When a Ta atom occupying an Yb lattice site in tetragonal YbRhIn₅ (space group P4/mmm, tetragonal) (1 out of 4) is calculated with DFT (PBEsol) (remark: doubtful), the density of states within about 0.4 eV of the Fermi level is 0.799 states/eV per atom.

We ran r2SCAN meta-GGA on a neutral Rb vacancy defect in hexagonal RbPbAs (space group P6₃mc, hexagonal) (24-atom supercell, referenced to the pure elements) and found that its formation energy is 1.95 eV.

When triclinic Ag₄CdHgSn₂S₄Se₄ (space group P1, triclinic) is calculated with HSE06 hybrid DFT, the mean distance from Hg to its 4 nearest neighbours is 2.640 Å.

We ran r2SCAN meta-GGA on a Zn atom occupying a Fe lattice site (next to 4 Fe and 4 Si) in cubic Fe₃Si (space group Fm-3m, cubic) (1 out of 24) (remark: doubtful) and found that its substitution energy is 0.51 eV.

We ran BEEF-vdW on hexagonal WO3 (space group P6/mmm) and found that its calculated widest gap near the Fermi level is 0.756 eV and its calculated gap between filled and empty levels is 0.756 eV. In the lab, WO3 (P6/mmm) shows a band gap of 2.81 eV (nanostructure, UV-vis diffuse reflectance).

When the (010) face of orthorhombic Rb₂TiF₅ (space group Immm, orthorhombic) (15.8 Å thick layer) is calculated with SCAN+rVV10, the density of states within about 0.2 eV of the Fermi level is 0.126 states/eV per atom, the spin polarisation near the Fermi level is 99.97 % and the largest spin moment on one atom is 1.002 μB.

When the (0001) face of rhombohedral ScPt₂Zn₂Ga₂ (space group R-3m, rhombohedral) (20.7 Å thick layer) is calculated with r2SCAN+SOC, the density of states within about 0.2 eV of the Fermi level is 0.423 states/eV per atom.

We ran HSE06 hybrid DFT on a neutral Pt vacancy defect in monoclinic Y₃Pt₄Ge₄ (space group C2/m, monoclinic) (33-site supercell) and found that its density of states within about 0.4 eV of the Fermi level is 0.293 states/eV per atom.

We ran HSE06 hybrid DFT on Si substituting for Al (next to 4 P) in InAl3P3Sb (space group R3m) (1 in 12) and found that its calculated gap between filled and empty levels is 0.000 eV.

When Al4Co4Ni4CuAg3 (space group Immm) is calculated with HSE06 hybrid DFT (remark: doubtful: it relaxed to a cell whose proportions differ from the given one's by over 8%), the volume is 13.2 Å³ per atom.

We ran DFT (PBEsol) on the (11-20) face of rhombohedral HfZr₂MoC₄ (space group R3m, rhombohedral) (4.8 Å thick layer) and found that its surface energy is 3.41 J/m².

When the (110) face of triclinic Cs₂Hg₃Ge₂S₈ (space group P-1, triclinic) (8.0 Å thick layer) is calculated with r2SCAN meta-GGA, the surface energy is 0.24 J/m².

When Li substituting for V in scheelite-type YVO4 (space group I41/a) (1 in 8) is calculated with r2SCAN+rVV10, the net spin moment of the cell is 4 μB and the largest spin moment on one atom is 0.773 μB.

When cubic MgZrPtPd (space group F-43m, cubic) is calculated with rMS-RPBEl (remark: doubtful: it includes the strain energy of another functional's geometry), the formation energy is -0.88 eV per atom.

We ran SevenNet-0 (machine-learned potential) on triclinic Fe₃Al₂Si₃ (space group P-1, triclinic) and found that its formation energy is -0.52 eV per atom.

We ran r2SCAN+rVV10 on tetragonal Sc₄NbCo₅ (space group P4/mmm, tetragonal) and found that its magnetic moment is 0.26 μB per atom.

We ran HSE06 hybrid DFT on the (010) surface of InGaB2As4 (space group P1) (3.7 Å film) and found that its ionization energy is 5.63 eV.

When trigonal NaBa₃Ta₂O₉ (space group P-3m1, trigonal) is calculated with OFR2, the density of states within about 0.4 eV of the Fermi level is 0.645 states/eV per atom.

We ran SG4 on the neutral Sc self-interstitial in monoclinic Sc₆As₃PS₂ (space group C2/m, monoclinic) (36-site supercell) and found that its density of states within about 0.4 eV of the Fermi level is 0.424 states/eV per atom.

We ran WC on the (11-20) face of rhombohedral CaZrO₃ (space group R3c, rhombohedral) (11.3 Å thick layer) (remark: doubtful: it includes the strain energy of another functional's geometry) and found that its surface energy is 1.26 J/m².

When a sheet of HfPtS3Se (space group Pm) (1 layer) is calculated with rVV10 (remark: doubtful), the ionization energy is 6.26 eV.

We ran r2SCAN meta-GGA on the (10-10) face of rhombohedral PdNiF₆ (space group R-3, rhombohedral) (7.1 Å thick layer) and found that its magnetic moment is 0.16 μB per atom.

We ran vdW-DF-cx on a neutral Al-on-Cu antisite in Heusler ScCu₂Al (32-atom supercell, referenced to the pure elements) (remark: doubtful: it includes the strain energy of another functional's geometry) and found that its formation energy is 0.25 eV.

When orthorhombic NbPd₅Ag₂ (space group Fmmm, orthorhombic) is calculated with MGGAC, the calculated band gap is 0.00 eV.